1. GeRu2Ti, slab cut parallel to the (110) plane, ~8 Å thick, outermost Ge replaced by Pb: optB86b-vdW theoretical bandgap energy 0.00 eV
2. tetragonal RuVW(100) surface [No. 129], 6.1 Å thick layer: PBEsol theoretical bandgap energy 0.00 eV
3. cubic AlFeRuTa(110) surface [No. 216], 4.2 Å thick layer: HSE06 theoretical bandgap energy 0.00 eV
4. ζ′-Au5Sn: LDA theoretical bandgap energy 0.00 eV [lab value: band gap 0 eV (a metal, no gap)]
5. CoPdP [P4/nmm], (100) surface, 8.9 Å film: LDA theoretical bandgap energy 0.00 eV
6. tetragonal InMnTi2(110) surface [No. 123], 8.5 Å thick layer: WC theoretical bandgap energy 0.00 eV
7. monoclinic ordered Hf0.8Ti0.2S0.2Se1.8 [No. 8], isolated sheet, 2-layer: HSEsol theoretical bandgap energy 0.86 eV
8. monoclinic Au4FeMnPd3 [No. 8]: PBEsol+DMFT theoretical bandgap energy 0.00 eV
9. monoclinic Hf2Se10Sn3 [No. 12]: HSE03 theoretical bandgap energy 0.00 eV
10. Ba2Zn [I4/mmm]: r2SCAN theoretical bandgap energy 0.00 eV
11. Ca2Ni2Zn [Immm], (100) surface, 6.1 Å film: r2SCAN theoretical bandgap energy 0.00 eV
12. monoclinic S4Te2VZr2 [No. 8], isolated sheet, 2-layer: rVV10 theoretical bandgap energy 0.00 eV
13. monoclinic BaH2SSr [No. 12]: HSE06 theoretical bandgap energy 2.86 eV
14. monoclinic Ga3N2P(100) surface [No. 5], 5.1 Å thick layer: PBEsol theoretical bandgap energy 1.05 eV
15. cubic trilithium tantalate [No. 217]: PBEsol0 theoretical bandgap energy 6.84 eV [lab value: Li3TaO4 (alloy, Fm-3m): band gap 4.65 eV]
16. SrAu2P [I-4m2], (100) surface, 4.3 Å film: HSE06 theoretical bandgap energy 0.00 eV
17. orthorhombic AtBr3 [No. 36]: HSE06+D3(BJ) (remark: doubtful: it relaxed to a cell whose proportions differ from the given one's by over 8%) theoretical bandgap energy 2.06 eV
18. cubic AuIn2(311) surface [No. 225], 7.9 Å thick layer: HSE06 theoretical bandgap energy 0.00 eV [lab value: bulk AuIn2 (Fm-3m): band gap 0 eV (a metal, no gap)]
19. tetragonal La2O5Te2Zr2 [No. 139]: HSE06 theoretical bandgap energy 1.82 eV
20. monoclinic Ga2InSeTe2 [No. 8], isolated sheet, 2-layer: rev-vdW-DF2 theoretical bandgap energy 0.95 eV
21. trigonal Ba2Sr7(10-11) surface [No. 164], 10.5 Å thick layer: HSE06 theoretical bandgap energy 0.00 eV
22. orthorhombic NbPRu(001) surface [No. 62], 3.6 Å thick layer: HSE06 theoretical bandgap energy 0.00 eV
23. tetragonal In7Pd2Sc(100) surface [No. 139], 6.8 Å thick layer: BEEF-vdW theoretical bandgap energy 0.00 eV
24. tetragonal caesium silver bismuth chloride [No. 87]: r2SCAN theoretical bandgap energy 2.12 eV [lab value: Cs2AgBiCl6 (cubic double perovskite, Fm-3m): band gap 2.77 eV (powder, optical absorption)]
25. Nb2W3Mo4 [P-3m1], (11-20) surface, 8.9 Å film: r²SCAN+SOC theoretical bandgap energy 0.00 eV
26. orthorhombic copper sesquioxide(110) surface [No. 43], 14.9 Å thick layer: HSE06 theoretical bandgap energy 0.82 eV
27. cubic Mn2SiTa(110) surface [No. 225], 8.2 Å thick layer: HSE06 theoretical bandgap energy 0.00 eV
28. monoclinic ordered CdS0.2Se0.4Te0.4 [No. 8]: HISS theoretical bandgap energy 1.65 eV
29. orthorhombic BCrW(100) surface [No. 71], 9.1 Å thick layer: HISS theoretical bandgap energy 0.00 eV
30. monoclinic Ni3Sb2Sn2 [No. 8]: HSE06 theoretical bandgap energy 0.00 eV
31. Cs2PdH2 [I4/mmm]: HSE06 theoretical bandgap energy 2.01 eV
32. YRhGe [Pnma]: HSE06 theoretical bandgap energy 0.00 eV